Q: What does r2SCAN give for NbNi2 in Fd-3m, No. 227?
A: The mass density is 9.10 g/cm^3, the cohesive energy is 5.44 eV atom⁻¹ and the DOS(EF) is 0.632 per eV per atom.

Task: estimate the r2SCAN+rVV10 result for Mo3I8 in P21/c, No. 14.
Answer: mass density 5.57 g/cm^3, formation energy ΔEcp relative to the most competing phases 13 meV per atom and cohesive energy 3.07 eV atom⁻¹

Task: estimate the r2SCAN result for Fe2Co5 (112) in C2/m, No. 12.
Answer: work function Φ 4.88 eV

Q: What does r2SCAN give for Ru2VIn in P4/mmm, No. 123?
A: The shear modulus is 92 GPa and the Young's modulus (Y) is 241 GPa.

Task: estimate the r2SCAN+U ΔSCF, scaled to measurement result for HeLu2Hf2O7 in Fd-3m, No. 227.
Answer: est. first 4f-to-5d transition energy of Ce(III) in absorption 3.46 eV

Task: estimate the the study of a defect (r2SCAN+rVV10, along one configuration coordinate) result for a Mn dopant on an In site in AgMg2InTe4 in I-42m, No. 121.
Answer: full width at half-maximum (FWHM) of the defect-related PL band at 300 K 0.17 eV

Task: estimate the r2SCANh result for Sn7SiO8(SO4)8 in P-1, No. 2.
Answer: bandgap calculated with spin–orbit coupling (SOC) 4.90 eV, mass density 4.12 g/cm^3 and formation energy ΔEcp relative to the most competing phases 46 meV per atom

Task: estimate the r2SCAN+rVV10 result for KBa4O5 in Immm, No. 71.
Answer: shear modulus 24 GPa and Young's modulus (Y) 63 GPa

Task: estimate the the study of a defect (r2SCAN, against HSE06's band edges, with one trapped carrier's self-interaction removed) result for a Li dopant on an Y site in Ba2Y2O5 in C2/m, No. 12.
Answer: defect formation enthalpy at mid-gap EF under the growth conditions most favourable to the defect 0.55 eV

Q: What does HSE06 give for β-Ga2O3?
A: The average volume per atom is 10.5 Å3/atom.
As measured, it has a volume of 10.44 Å³/atom (273 K, diffraction).

Task: estimate the HSE06 result for BiSe2 in C2/m.
Answer: calculated minimum vertical gap between the valence and conduction bands 1.20 eV

Task: estimate the r2SCAN result for YAuTe2 (001) in P-421m, No. 113.
Answer: surface energy σ 0.27 J/m²

Q: What does r2SCAN give for PdAg6 in R-3m, No. 166?
A: The mass density is 10.51 g/cm^3, the formation energy ΔEcp relative to the most competing phases is 36 meV per atom, the cohesive energy is 3.05 eV atom⁻¹ and the DOS(EF) is 0.24 per eV per atom.

Task: estimate the r2SCAN result for monoclinic GaAlO3.
Answer: net magnetic moment μ 0.00 Bohr magnetons per atom

Q: What does HSE06 give for CaSe2O5 in Pbca, No. 61?
A: The calculated bandgap energy is 5.11 eV.

Task: estimate the r2SCAN result for Sr2Hf3O8 in C2/m, No. 12.
Answer: hole polaron level above the VBM 2.23 eV and EST (hole) 0.792 eV

Q: What does r2SCAN give for the (11-22) surface of VAl5 in P6322?
A: The work function Φ is 4.23 eV.

Task: estimate the HSE06 result for a neutral Se-site vacancy in pyrite-type ZnSe2 in Pa-3, No. 205 (Se-rich growth conditions).
Answer: ΔEf 0.67 eV

Q: What does r2SCAN give for Gd3Ga in Pm-3m?
A: The net magnetic moment μ is 5.80 Bohr magnetons per atom.

Q: What does r2SCAN+rVV10 give for CdZn4Te4Se in Imm2?
A: The K0 is 53 GPa.

Q: What does r2SCAN+rVV10 give for LiCaBi in Pnma, No. 62?
A: The mass density is 5.53 g/cm^3, the formation energy ΔEcp relative to the most competing phases is -85 meV per atom and the cohesive energy is 3.10 eV atom⁻¹.

Q: What does RPBE give for Ca2Pd6Sb (100) in C2/m, No. 12 (slab: large)?
A: The RPBE adsorption energy of H is -0.558 eV.

Q: What does r2SCAN give for rock-salt LaBi (100) (remark: on (100), N next to La, H to Bi and La)?
A: The r2SCAN NH3* dissociation barrier is 1.65 eV, the energy barrier for dissociating gaseous NH3 on the surface (r²SCAN) is 0.82 eV, the DFT-r2SCAN energy of side-by-side NH3 dissociation products is 0.73 eV and the r2SCAN TS energy for NH3 dissociation relative to the gas-phase molecule and clean surface is 0.817 eV.

Q: What does PBEsol give for Nb2Cu in Fmmm?
A: The mass density is 8.90 g/cm^3, the formation energy ΔEcp relative to the most competing phases is 47 meV per atom and the DOS(EF) is 0.62 per eV per atom.